Calculated properties

According to PW91, rhombohedral MgSiN2 (space group R3m) has an atomic volume of 11.2 Å3/atom.
According to MACE-MPA-0 (machine-learned potential), trigonal GaTaO4 (gallium tantalum oxide) (space group P3_121) has a G_Hill of 9.76 GPa, an E_Hill of 23.76 GPa, an elastic modulus C11 of 27.82 GPa, an elastic modulus C12 of 6.56 GPa, an elastic modulus C13 of 3.98 GPa and an elastic modulus C33 of 42.72 GPa.
At the GFN1-xTB (tight binding) level, tetragonal GaAl2As3 (gallium aluminum arsenide) (space group I-4m2) shows an atomic volume of 22.4 Å3/atom.
At the PBE level, monoclinic Au2SnS3 (gold tin sulfide) (space group Cc) shows an atomic volume of 33.0 Å3/atom.
According to SevenNet-l3i5 (machine-learned potential), tetragonal Pb3SnTi2O9 (lead tin titanium oxide) (space group P4mm) (remark: without LO-TO splitting) has a highest phonon wavenumber at q = 0 (without LO–TO splitting) of 884 1/cm.
At the PBE+D3(BJ) level, orthorhombic PbHfCSn (space group Pmm2) (constrained to the PbVCSn lattice) (remark: doubtful) shows a Fermi velocity averaged over the Fermi surface of 4.766 10⁵ m/s.
According to LDA, a sheet of Zr4S5Se3 has a directional harmonic mean hole mass ⟨1/mh*⟩⁻¹ of 0.201 m0.
At the SevenNet-l3i5 (machine-learned potential) level, cubic double perovskite BaBiO3 shows an E_form of -1.81 eV/atom.
At the PBEsol level, orthorhombic Hg4PbSiP4 (space group Amm2) (constrained to the Au4PbSiP4 lattice) (remark: doubtful) shows a density of states within about 0.2 eV of the Fermi energy of 0.342 states/eV per atom.
According to GLLB-SC, triclinic Hf2Sn2SeS7 (space group P1) (remark: doubtful) has a CBM effective mass of 0.74 m0.
According to PBEsol, hexagonal WS2 (tungsten sulfide) (space group P6_3/mmc) has a computed smallest valence-to-conduction band gap at the same k-point of 1.882 eV. In the lab, it shows a smallest direct gap of 1.97 eV (spectroscopic ellipsometry).
According to HSE06, Cr3S4-type Co3Se4 has a net spin moment of 0.17 μB per atom.
According to PBEsol, monoclinic AgCuAl3 intermetallic (space group P2/m) (-0.5% uniaxial strain parallel to [100]) has a maximum first-shell Al–neighbour separation r_max of 3.021 Å and a mean ε_trans of 0.350 %.
According to PET-OMat-S (machine-learned potential), cubic Al2PdAu intermetallic (space group Fm-3m) (constrained to the Li2PdAu lattice) has a bulk elastic modulus of 216 GPa.
At the r2SCAN level, hexagonal Cu5Co3 intermetallic (space group P-6m2) (pressure: 12 GPa) shows a net spin moment of 0.67 μB per atom.
According to optB88-vdW, orthorhombic SiS2 (space group Ibam) (remark: without LO-TO splitting) has a highest phonon wavenumber at q = 0 (without LO–TO splitting) of 595 1/cm. In experiments on it, the highest zone-centre phonon is 630 cm⁻¹ (bulk chain structure of edge-sharing tetrahedra, Raman).
At the PET-OMat-S (machine-learned potential) level, ReW2O9 (space group P-3m1) (-2% uniaxial strain along [11-20]) shows an energy relative to the unstrained structure of 4.145 meV atom⁻¹ and a uniaxial normal stress (compression negative) of -4.423 GPa.
At the PBE+D3(BJ) level, trigonal VReS3Se (space group P3m1) (constrained to the MoReS3Se lattice) shows a density of states within about 0.2 eV of the Fermi energy of 0.674 states/eV per atom, a spin polarization ratio near the Fermi energy of -3.45 % and a largest single-site spin moment (m_max) of 0.585 μ_B.
At the PBE level, cubic SrTaO3 (strontium tantalum oxide) (space group Pm-3m) (constrained to the BaTaO3 lattice) shows a ν_VRH of 0.293, a polycrystalline longitudinal elastic wave velocity vl of 5.737 km s⁻¹, an isotropic aggregate VS of 3.107 km s⁻¹ and a Debye temperature from elastic constants of 428.0 K.
At the SevenNet-l3i5 (machine-learned potential) level, tetragonal BaCuSnS4 (barium copper tin sulfide) (space group I4mm) shows an atomic volume of 23.9 Å3/atom.
According to MACE-MPA-0+D3(BJ) (machine-learned potential), cubic CdGa2S4 (cadmium gallium sulfide) (space group Fd-3m) (-2.4% uniaxial strain parallel to [001]) has an atomic volume of 19.8 Å3/atom. Experiment gives unstrained CdGa2S4 (I-4) a volume of 22.37 Å³/atom (diffraction).
According to r2SCAN, tetragonal La3BiAl2O9 (lanthanum bismuth aluminum oxide) (space group P4/mmm) (remark: doubtful) has a density of states within about 0.4 eV of the Fermi energy of 0.253 states/eV per atom.
At the MACE-MPA-0 (machine-learned potential) level, TiGe2 (space group I4/mmm) shows an atomic volume of 16.5 Å3/atom. When TiGe2 (Fddd) is measured, the volume is 15.97 Å³/atom (diffraction).
According to LDA, trigonal ZnSiN2 (space group P3m1) (pressure: 9 GPa) (remark: without LO-TO splitting) has a highest phonon wavenumber at q = 0 (without LO–TO splitting) of 1058 1/cm.
At the PET-OMat-S+D3(BJ) (machine-learned potential) level, C (space group Fd-3m) (+2% biaxial strain in the (110) plane) shows a min. optical phonon freq. at Γ (imag. as negative) of 1193 1/cm.
At the PBE level, tetragonal AsNbO4 (space group P-4m2) (remark: doubtful: the gap is so narrow that the bands may be crossed or inverted) shows a computed energy gap of 0.05 eV.
At the HSE06@PBE level, GeSi3O8 (space group C2) (+1.6% biaxial strain in the (001) plane, other dimensions held) shows a computed smallest valence-to-conduction band gap at the same k-point of 6.689 eV.
According to r2SCAN, LaCrSi2O7 (space group Cmme) has a largest single-site spin moment (m_max) of 2.830 μ_B.
According to SevenNet-l3i5 (machine-learned potential), trigonal CdHg3Zn2Te6 (cadmium mercury zinc telluride) (space group P3m1) (remark: without LO-TO splitting) has a highest phonon wavenumber at q = 0 (without LO–TO splitting) of 154 1/cm.
According to r2SCAN, Pt5SnPb (space group P4/mmm) has a computed energy gap of 0.00 eV.
According to r2SCAN, tetragonal HfCrC2 (hafnium chromium carbide) (space group P4/mmm) (remark: not the ground state) has a polycrystalline longitudinal elastic wave velocity vl of 6.342 km s⁻¹, an isotropic aggregate VS of 3.516 km s⁻¹ and a Debye temperature from elastic constants of 525.0 K.
According to HSE06@PBE, tetragonal AlBN2 (space group P-4m2) ((001) plane strained biaxially by -3.6%) has a computed smallest valence-to-conduction band gap at the same k-point of 4.801 eV.